DFT results

DFT-r2SCAN predicts that Zr3Mn3Ge2Si (P-62m) has a TC of 553 K, a magnetic transition temperature (MFA) of 792 K, a paramagnetic Curie–Weiss temperature of 792 K, a magnon bandwidth W of 287 meV, a spin-wave stiffness coefficient of 628 meV Å² and an A_exch of 14 pJ/m.
DFT-r2SCAN gives vanadium(IV) sulfide (R-3m) a TC of 334 K, a magnetic transition temperature (MFA) of 536 K, a paramagnetic Curie–Weiss temperature of 536 K, a spin-wave stiffness coefficient of 559 meV Å² and an A_exch of 4.1 pJ/m.
DFT-r2SCAN gives intermetallic Ti5Ga3 (P63/mcm) a TC of 61 K, a spin-wave stiffness coefficient of 146 meV Å² and an A_exch of 0.80 pJ/m.
DFT-r2SCAN predicts that Na2BaGdF8 (I-4m2) has a TC of 75 K, a magnetic transition temperature (MFA) of 87 K, a paramagnetic Curie–Weiss temperature of 87 K and a magnon bandwidth W of 11 meV.
DFT-r2SCAN gives the barium tantalum arsenide Ba4TaAs4 (P42/nmc) a TC of 81 K, a magnetic transition temperature (MFA) of 96 K, a paramagnetic Curie–Weiss temperature of 96 K, a magnon bandwidth W of 61 meV, a spin-wave stiffness coefficient of 660 meV Å² and an A_exch of 0.83 pJ/m.
r²SCAN+U gives intermetallic EuAl (Pmmn) a TC of 144 K and a magnetic transition temperature (MFA) of 198 K.
DFT-r2SCAN predicts that the scandium aluminum antimonide Sc5AlSb2 (I4/mcm) has a TC of 345 K, a spin-wave stiffness coefficient of 505 meV Å² and an A_exch of 4.4 pJ/m.
DFT-r2SCAN predicts that Sr2CoRhIn4 (Amm2) has a TC of 167 K, a magnetic transition temperature (MFA) of 222 K, a paramagnetic Curie–Weiss temperature of 222 K and a magnon bandwidth W of 149 meV.
DFT-r2SCAN predicts that intermetallic Sc2IrAl3 (P63/mmc) has a TC of 26 K, a magnetic transition temperature (MFA) of 36 K and a paramagnetic Curie–Weiss temperature of 36 K.
DFT-r2SCAN gives the nickel iron sulfide Ni4FeS4 (I-42m) a TC of 529 K.
DFT-r2SCAN predicts that Ba3GaSn2O9 (P-3m1) has a TC of 79 K.
DFT-r2SCAN gives intermetallic Ti3VIn2 (P-3m1) a TC of 694 K and a magnon bandwidth W of 339 meV.
DFT-r2SCAN predicts that Sc6IrGe2 (P-62m) has a TC of 84 K, a magnetic transition temperature (MFA) of 115 K and a paramagnetic Curie–Weiss temperature of 114 K.
As measured, CrBaO3 (P63/mmc) has a Curie temperature of 192 K. DFT-r2SCAN gives 6H-CrBaO3 a TC of 147 K, a magnetic transition temperature (MFA) of 295 K, a paramagnetic Curie–Weiss temperature of -305 K and a magnon bandwidth W of 173 meV.
DFT-r2SCAN gives the yttrium zinc telluride Y5Zn2Te2 (Cmce) a TC of 25 K, a magnetic transition temperature (MFA) of 31 K and a paramagnetic Curie–Weiss temperature of 31 K.
DFT-r2SCAN predicts that intermetallic Y12Co6Zn (Im-3) has a TC of 176 K.